NiSe3Sn in C2/m; HSE06; calculated smallest direct gap 1.480 eV
Si2N2O in Cmc21, +1.2% shear strain between [100] and [010]; r2SCAN; calculated smallest direct gap 5.627 eV
GeSi2 in P-3m1, (0001) plane strained biaxially by +1.2%; GFN1-xTB (tight binding); calculated smallest direct gap 0.713 eV
barium hexafluoronickelate(IV) (BaNiF6) in R-3m, (0001) plane strained biaxially by +1.5%; HSE06; calculated smallest direct gap 4.003 eV; hole mass (harmonic mean over directions) 3.651 m_e; energy relative to the unstrained cell 1.130 meV/atom; mean in-plane stress, positive in tension 1.287 GPa
selenium (Se) in C2221, +0.5% uniaxial strain parallel to [100]; evGW0@r²SCAN; calculated smallest direct gap 2.246 eV; vs experiment: unstrained Se (P3221): smallest direct gap = 1.95 eV (at an unstated temperature)
AuK2LiTe2 in C2/m; PBE0-1/3; calculated smallest direct gap 3.665 eV; median energy of the optical transitions 6.526 eV
CdMg4S6Sn in P2/m; HSE06; calculated smallest direct gap 2.770 eV; hole mass (harmonic mean over directions) 0.562 m_e
F6NNbO2 in C2/m; DD-RSH-CAM; calculated smallest direct gap 10.21 eV